Calculations on Ga2InSbAs2 (#8) with r²SCAN (remark: without LO-TO splitting) yield a top optical phonon of 256 cm-1. With PET-OMat-S (machine-learned potential), we obtain for AuSc2Hf (#123) (remark: without LO-TO splitting) a top optical phonon of 201 cm-1. Calculations on ZnSc2O4 (#160) with rigid-ion Morse (force field) (remark: without LO-TO splitting) yield a top optical phonon of 882 cm-1. Calculations on hcp Ir (P63/mmc) (+1.2% biaxial strain in the (11-20) plane) with r²SCAN (remark: without LO-TO splitting) yield a top optical phonon of 184 cm-1. With r²SCAN, we obtain for Ca2MgSe3 (Cc) (remark: without LO-TO splitting) a top optical phonon of 271 cm-1. Calculations on BaNaOH (#129) with GGA-PBEsol (remark: without LO-TO splitting) yield a top optical phonon of 1050 cm-1. With LDA, we obtain for ordered NaIn0.5Ga0.5S2 (#121) (remark: without LO-TO splitting) a top optical phonon of 353 cm-1. With MACE-MPA-0 (machine-learned potential), we obtain for HfTi3CN3 (#107) (remark: without LO-TO splitting) a top optical phonon of 619 cm-1. Calculations on PtSiS3 (C2/m) with rVV10 (remark: without LO-TO splitting) yield a top optical phonon of 534 cm-1. Calculations on CuCaTeF (#129) with vdW-DF3-opt2 (remark: without LO-TO splitting) yield a top optical phonon of 291 cm-1. With HSE, we obtain for GaIr2Zn (#225) (remark: without LO-TO splitting) a top optical phonon of 225 cm-1. Calculations on ordered Cs1.5Rb0.5S (#115) (under 0.5 GPa) with PET-OMat-S (machine-learned potential) (remark: without LO-TO splitting) yield a top optical phonon of 169 cm-1. With PET-OMat-S (machine-learned potential), we obtain for Al4AgCuIr2 (#21) (remark: without LO-TO splitting) a top optical phonon of 461 cm-1. Calculations on GeO2 (#33) with r²SCAN (remark: without LO-TO splitting) yield a top optical phonon of 951 cm-1. Measurements on GeO2 (rutile-type, P42/mnm) find a highest zone-centre phonon of 873 cm⁻¹ (300 K, micro-Raman spectroscopy). With GGA-PBEsol, we obtain for ZrIn3 (I4/mmm) (+2.4% biaxial strain in the (001) plane, other dimensions held) (remark: without LO-TO splitting) a top optical phonon of 163 cm-1. Calculations on Sn2Zr (#140) with vdW-DF2 (remark: without LO-TO splitting) yield a top optical phonon of 202 cm-1.